Computed values

Task: estimate the r2SCAN+U result for ZnMnO2 [I-42m].
Answer: largest atom-resolved magnetic moment 4.03 μB, magnetization 0.00 T and energy change from FM to the most stable non-FM ordering -98 meV per magnetic atom

Task: estimate the DFT-r2SCAN result for tetragonal Cs₃OsO₄ [I4/mmm] (remark: the magnetic order is undecided).
Answer: largest atom-resolved magnetic moment 0.34 μB, magnetization 0.06 T and energy change from FM to the most stable non-FM ordering -1 meV per magnetic atom

Task: estimate the DFT-r2SCAN result for BaPd6TiS8 [Pm-3] (remark: the magnetic order is undecided).
Answer: largest atom-resolved magnetic moment 0.76 μB, magnetization 0.00 T, magnitude of the spin polarisation of the Fermi-level density of states 0.00 % and energy change from FM to the most stable non-FM ordering -2.5 meV per magnetic atom

Q: What does r2SCAN+U give for orthorhombic FeSiO₃ [Pbca]?
A: The largest atom-resolved magnetic moment is 3.48 μB, the magnetization is 0.00 T and the energy change from FM to the most stable non-FM ordering is -2 meV per magnetic atom.

Task: estimate the r2SCAN+U result for monoclinic Ba₂TiF₆ [P2₁].
Answer: largest atom-resolved magnetic moment 1.38 μB, magnetization 0.00 T and energy change from FM to the most stable non-FM ordering -4 meV per magnetic atom

Q: What does DFT-r2SCAN give for orthorhombic Sr₂AlO₃ [Immm] (remark: the magnetic order is undecided)?
A: The largest atom-resolved magnetic moment is 0.07 μB, the magnetization is 0.12 T and the magnitude of the spin polarisation of the Fermi-level density of states is 27 %.

Task: estimate the DFT-r2SCAN result for hexagonal Ni₃Cu [P6₃/mmc].
Answer: largest atom-resolved magnetic moment 0.63 μB, magnetization 0.47 T, magnitude of the spin polarisation of the Fermi-level density of states 59 % and energy change from FM to the most stable non-FM ordering 31 meV per magnetic atom

Task: estimate the DFT-r2SCAN result for tetragonal Lu₂RuO₅ [P4₂/m] (remark: the magnetic order is undecided).
Answer: largest atom-resolved magnetic moment 0.56 μB, magnetization 0.12 T and energy change from FM to the most stable non-FM ordering 0.0 meV per magnetic atom

Q: What does DFT-r2SCAN give for orthorhombic Ni₅PdO₈ [Pmmm]?
A: The largest atom-resolved magnetic moment is 1.59 μB, the magnetization is 0.00 T and the energy change from FM to the most stable non-FM ordering is -157 meV per magnetic atom.

Task: estimate the r2SCAN+U result for rhombohedral NiV₂Cl₆ [R-3] (remark: the magnetic order is undecided).
Answer: largest atom-resolved magnetic moment 2.49 μB, magnetization 0.06 T and energy change from FM to the most stable non-FM ordering -29 meV per magnetic atom

Task: estimate the r2SCAN+U result for monoclinic La₂CuNiO₅ [C2/m].
Answer: largest atom-resolved magnetic moment 1.59 μB, magnetization 0.00 T and energy change from FM to the most stable non-FM ordering -81.1 meV per magnetic atom

Q: What does r2SCAN+rVV10 give for hexagonal Sc₂V₃Sb₄ [P6₃/mmc] (remark: the magnetic order is undecided)?
A: The largest atom-resolved magnetic moment is 1.07 μB, the magnetization is 0.03 T and the magnitude of the spin polarisation of the Fermi-level density of states is 9 %.

Q: What does DFT-r2SCAN give for orthorhombic La₃Nb₂Ge₂ [Pmma]?
A: The largest atom-resolved magnetic moment is 0.21 μB, the magnetization is 0.00 T and the magnitude of the spin polarisation of the Fermi-level density of states is 0.00 %.

Q: What does DFT-r2SCAN give for tetragonal MnRhCuAl₂ [I4mm] (remark: the magnetic order is undecided)?
A: The largest atom-resolved magnetic moment is 3.64 μB, the magnetization is 0.00 T, the magnitude of the spin polarisation of the Fermi-level density of states is 0.00 % and the energy change from FM to the most stable non-FM ordering is -3 meV per magnetic atom.

Task: estimate the DFT-r2SCAN result for trigonal Cr₅Te₈ [P-3m1].
Answer: largest atom-resolved magnetic moment 3.35 μB, magnetization 0.50 T, magnitude of the spin polarisation of the Fermi-level density of states 53 % and energy change from FM to the most stable non-FM ordering 11 meV per magnetic atom
In experiments on CrTe1.6 (alloy, C2/m), the saturation moment per atom is 0.9231 μB (saturation magnetization).

Task: estimate the r2SCAN+U result for triclinic MnFe₂IrO₆ [P-1] (remark: the magnetic order is undecided).
Answer: largest atom-resolved magnetic moment 4.02 μB, magnetization 0.00 T and energy change from FM to the most stable non-FM ordering -75 meV per magnetic atom

Q: What does r2SCAN+rVV10 give for orthorhombic BiScIrO₆ [Pna2₁]?
A: The largest atom-resolved magnetic moment is 0.95 μB, the magnetization is 0.00 T and the energy change from FM to the most stable non-FM ordering is -145 meV per magnetic atom.

Q: What does r2SCAN+rVV10 give for Sc2VTe5 [P-3m1]?
A: The largest atom-resolved magnetic moment is 1.91 μB, the magnetization is 0.00 T, the magnitude of the spin polarisation of the Fermi-level density of states is 0.00 % and the energy change from FM to the most stable non-FM ordering is -6 meV per magnetic atom.

Task: estimate the r2SCAN+U+rVV10 result for triclinic VMoF₈ [P-1] (remark: the magnetic order is undecided).
Answer: largest atom-resolved magnetic moment 1.53 μB, magnetization 0.00 T and energy change from FM to the most stable non-FM ordering 0.0 meV per magnetic atom

Q: What does r2SCAN+rVV10 give for triclinic LaYNiS₅ [P-1]?
A: The largest atom-resolved magnetic moment is 0.27 μB, the magnetization is 0.00 T, the magnitude of the spin polarisation of the Fermi-level density of states is 0.00 % and the energy change from FM to the most stable non-FM ordering is -5 meV per magnetic atom.

Q: What does DFT-r2SCAN give for tetragonal GdY₃RuI₅ [P4₂/nnm]?
A: The largest atom-resolved magnetic moment is 7.08 μB, the magnetization is 0.00 T and the energy change from FM to the most stable non-FM ordering is -14 meV per magnetic atom.

Q: What does DFT-r2SCAN give for orthorhombic FeCoAl₄ [F222]?
A: The largest atom-resolved magnetic moment is 1.42 μB, the magnetization is 0.15 T, the magnitude of the spin polarisation of the Fermi-level density of states is 100 % and the energy change from FM to the most stable non-FM ordering is 15 meV per magnetic atom.

Q: What does DFT-r2SCAN give for rhombohedral Mn₂IrH₆ [R-3m]?
A: The largest atom-resolved magnetic moment is 3.99 μB, the magnetization is 0.00 T, the magnitude of the spin polarisation of the Fermi-level density of states is 0.00 % and the energy change from FM to the most stable non-FM ordering is -85 meV per magnetic atom.

Q: What does r2SCAN+rVV10 give for monoclinic CoAu₂Mo₂Te₅ [P2₁/m] (remark: the magnetic order is undecided)?
A: The largest atom-resolved magnetic moment is 1.73 μB, the magnetization is 0.00 T, the magnitude of the spin polarisation of the Fermi-level density of states is 0.00 % and the energy change from FM to the most stable non-FM ordering is -1 meV per magnetic atom.

Q: What does DFT-r2SCAN give for rhombohedral GdCuZn₂Cr₈S₁₆ [R3m]?
A: The largest atom-resolved magnetic moment is 6.98 μB, the magnetization is 0.00 T and the energy change from FM to the most stable non-FM ordering is -1 meV per magnetic atom.

Task: estimate the DFT-r2SCAN result for triclinic GdZrO₄ [P-1] (remark: the magnetic order is undecided).
Answer: largest atom-resolved magnetic moment 6.86 μB, magnetization 0.55 T and energy change from FM to the most stable non-FM ordering -1 meV per magnetic atom

Task: estimate the DFT-r2SCAN result for cubic TiTaCo₆ [Fm-3m].
Answer: largest atom-resolved magnetic moment 1.09 μB, magnetization 0.58 T and magnitude of the spin polarisation of the Fermi-level density of states 93 %

Task: estimate the DFT-HSE06 result for triclinic BiVTcO₆ [P1].
Answer: largest atom-resolved magnetic moment 1.48 μB and magnetization 0.26 T

Task: estimate the DFT-PBEsol result for Fe2BNS2 [Pma2].
Answer: largest atom-resolved magnetic moment 0.56 μB, magnetization 0.00 T, magnitude of the spin polarisation of the Fermi-level density of states 0.00 % and energy change from FM to the most stable non-FM ordering -10 meV per magnetic atom

Q: What does DFT-r2SCAN give for hexagonal Hf₂Zr₂Mo₃Mn₅ [P-6m2]?
A: The largest atom-resolved magnetic moment is 3.34 μB and the energy change from FM to the most stable non-FM ordering is -180 meV per magnetic atom.

Task: estimate the DFT-r2SCAN result for tetragonal Nd₅Co₇BH₉ [P4/nmm] (remark: 4f moments left out; the magnetic order is undecided).
Answer: largest atom-resolved magnetic moment 2.13 μB, magnetization 0.52 T, magnitude of the spin polarisation of the Fermi-level density of states 40 % and energy change from FM to the most stable non-FM ordering 0.0 meV per magnetic atom

Task: estimate the DFT-r2SCAN result for VPd2 [C2/c].
Answer: largest atom-resolved magnetic moment 1.68 μB, magnetization 0.00 T, magnitude of the spin polarisation of the Fermi-level density of states 0.00 % and energy change from FM to the most stable non-FM ordering -101 meV per magnetic atom